Simulation summary

Within PBE0, Au₂CdSiSe₄ (space group I-42m, No. 121) is found to have a V/N of 25 Å³/atom.
Within rVV10, Hf2TiV2Se10 (space group P-3m1) is found to have a V/N of 23 Å³/atom.
Within PET-MAD-S 1.6 (machine-learned potential), AuIn₂ (space group Fm-3m, No. 225) (-1.5% axial strain in the [111] direction) is found to have a V/N of 24 Å³/atom. Experiment gives unstrained AuIn2 (Fm-3m) a volume of 22.91 Å³/atom (diffraction).
WPd₂Ag (space group P4/mmm, No. 123) (at 16 GPa) was studied in HSE06, where its V/N equals 15 Å³/atom.
Within MACE-MPA-0 (machine-learned potential), ordered RuSi₀.₇₅Ge₀.₂₅ (space group R3, No. 146) (+1.2% axial strain in the [1-100] direction) is found to have a V/N of 14 Å³/atom.
Al₃Mo₂Cu (space group P4/mmm, No. 123) (ε_biax = +1% in the (001) plane) was studied in HSE06, where its V/N equals 15 Å³/atom.
C₆H₄BrNO (space group P2₁, No. 4) (at 8 GPa) was studied in r²SCAN+D4, where its V/N equals 9 Å³/atom. As measured, C6H4BrNO (P21) at ambient pressure has a volume of 11.84 Å³/atom (100 K, diffraction).
Within PBEsol, cubic Hf₃N₄ (+2.4% axial strain in the [111] direction) is found to have a V/N of 11 Å³/atom. When unstrained Hf3N4 (I-43d) is measured, the volume is 10.75 Å³/atom (diffraction).